Calculated properties

HSE06 hybrid DFT run on orthorhombic CsLaZnTe3 (cesium lanthanum zinc telluride) in Cmcm finished: theoretical VBM–CBM gap = 2.27 eV [measured: band gap 2.12 eV (orthorhombic, approximate)]
HSE06 hybrid DFT run on rhombohedral AgNO3 (silver nitrate) in R3c finished: theoretical VBM–CBM gap = 3.57 eV
HSE06 hybrid DFT run on tetragonal Cs2PdCl6 (cesium hexachloropalladate(IV)) in I4/mmm finished: theoretical VBM–CBM gap = 1.83 eV
r2SCAN meta-GGA run on monoclinic InAlTe3 (indium aluminum telluride) in Cc finished: theoretical VBM–CBM gap = 1.21 eV
r2SCAN meta-GGA run on monoclinic Na2SnO3 (sodium stannate) in C2/m finished: theoretical VBM–CBM gap = 3.43 eV [measured: Na2SnO3 (C2/c): band gap 4.2 eV (powder, diffuse reflectance at room temperature)]
HSE06 hybrid DFT run on BiGaO4 in Cmmm finished: theoretical VBM–CBM gap = 0.84 eV
DD-r²SCANH with spin-orbit coupling run on rhombohedral Ba3(BO3)2 (barium orthoborate) in R-3c finished: theoretical VBM–CBM gap = 7.71 eV
HSE06 hybrid DFT run on trigonal CuScTe2 (copper scandium telluride) in P3m1 finished: theoretical VBM–CBM gap = 0.88 eV
HSE06 hybrid DFT run on tetragonal Br2 Cs2 I2 Mg1 in I4/mmm finished: theoretical VBM–CBM gap = 4.20 eV
r²SCAN+rVV10 run on rhombohedral SbBr3 (antimony tribromide) in R-3c finished: theoretical VBM–CBM gap = 1.01 eV
HSE06 hybrid DFT run on cubic LiH (lithium hydride) in Fm-3m finished: theoretical VBM–CBM gap = 3.96 eV
HSE06 hybrid DFT run on triclinic NaZn2ReN4 (sodium zinc rhenium nitride) in P-1 finished: theoretical VBM–CBM gap = 3.07 eV